First-principles data

Task: estimate the r2SCAN meta-GGA result for a neutral Ba monovacancy (V_Ba) in tetragonal BaPtSi3 (I4mm, tetragonal) (Ba-rich).
Answer: defect formation enthalpy ΔHf 3.63 eV

Task: estimate the r2SCAN+rVV10 result for cubic ordered In0.75Al0.25As (P-43m, cubic).
Answer: density 5.23 g/cm^3, energy relative to the most stable decomposition products 8 meV per atom and energy of cohesion 3.40 eV per atom

Q: What does r2SCAN meta-GGA give for a single oxygen impurity atom in rhombohedral BaSiC3 (R-3m, rhombohedral)?
A: The heat of solution of oxygen on the carbon sublattice is 2.43 eV, the enthalpy of solution of O substituting for C at the solubility limit is 7.74 eV and the volume change per O atom substituting for C is 0.3 Å³.

Q: What does r2SCAN meta-GGA give for rhombohedral Cd3(BO3)N (R3m, rhombohedral)?
A: The average volume per atom is 12.6 Å³/atom.

Q: What does r2SCAN meta-GGA give for orthorhombic FeCo2 (Fmmm, orthorhombic)?
A: The highest magnetic moment on any atom is 2.86 Bohr magnetons, the magnetisation μ0M is 2.27 T, the magnitude of the spin polarisation of the Fermi-level density of states is 66 % and the energy advantage of parallel spin alignment over the best alternative arrangement is 104 meV per magnetic atom.

Task: estimate the r2SCAN meta-GGA result for tetragonal SrY5ZnS5 (P4/nmm, tetragonal).
Answer: average volume per atom 22.7 Å³/atom

Task: estimate the r2SCAN meta-GGA result for rhombohedral Ba2Ni9B6 (R-3c, rhombohedral).
Answer: average volume per atom 12.1 Å³/atom
When Ba2Ni9B6 (R-3c) is measured, the volume is 12.41 Å³/atom (diffraction).

Task: estimate the r2SCAN+U, scaled to measurement result for tetragonal PbCdI4 (I41/a, tetragonal) (ion: Mn2+).
Answer: Mn²⁺ emission energy (r2SCAN+U) 2.19 eV

Q: What does r2SCAN meta-GGA give for a monoclinic ZrGe7O16(001) slab (C2, monoclinic)?
A: The specific surface energy is 1.78 J/m2.

Q: What does r2SCAN+rVV10 give for rhombohedral Rb2SrSb4O12 (R-3, rhombohedral)?
A: The average volume per atom is 15.3 Å³/atom.

Q: What does r2SCAN meta-GGA give for V3W13SnAs (I4mm)?
A: The calculated band gap is 0.00 eV.

Task: estimate the r2SCAN+rVV10 result for monoclinic In32Sn2Bi30O (Pm, monoclinic).
Answer: average volume per atom 30.1 Å³/atom